Simulation summary

compound	symmetry	case	method	remark	volume per atom [Å³ per atom]	measured
Zr<sub>3</sub>In<sub>2</sub>S<sub>6</sub>	C2/m	(010) in-plane biaxial strain of -2.25%	DFT-PBEsol	-	22	-
Pd6AuCu	P4/mmm	-2.4% uniaxial strain along [001]	DFT-HSE06	-	15	-
rhombohedral ordered Mo0.5W0.5Ir3Ge4	R3	pressurized to 16 GPa	DFT-r2SCAN	-	14	-
beta-HgS	F-43m	-1.2% uniaxial strain along [111]	DFT (LDA)	-	24	unstrained HgS (F-43m): volume 25.05 Å³/atom (diffraction)
C15b MgYNi<sub>4</sub>	-	-	mBEEF	-	14	-
rock-salt tin arsenide	-	-	SCAN+rVV10	-	24	-
Sn4Ge10SiC	P1	-	DFT-PBEsol	-	24	-
ilmenite-type zinc metastannate	-	-1% axial strain in the [0001] direction	PET-OMat-S+D3(BJ) (machine-learned potential)	-	12	-
Ag<sub>2</sub>SnSiTe<sub>4</sub>	C2	-	DFT-PBEsol	-	33	-
BaLa<sub>2</sub>PdO<sub>5</sub>	P4/mbm	-	DFT-PBEsol	-	15	-
Ta<sub>3</sub>Fe<sub>2</sub>Cu	P4/mmm	-	MACE-MPA-0 (machine-learned potential)	-	15	-
Al<sub>3</sub>SbAs<sub>2</sub>	P-3m1	-	LAK	-	20	-
MoZrCSi	R3m	3 GPa	DFT-PBEsol	-	14	-
Co9AuSn2	P-3m1	-	DFT-HSE06	doubtful: the cells may be in different spin or electronic states, so their differences needn't come from the stated change	14	-
zinc orthotitanate	P4<sub>3</sub>22	-	DFT-r2SCAN	-	11	volume 10.81 Å³/atom (diffraction)
In<sub>5</sub>GaN<sub>3</sub>As<sub>3</sub>	P3m1	10 GPa	MACE-MPA-0 (machine-learned potential)	-	16	-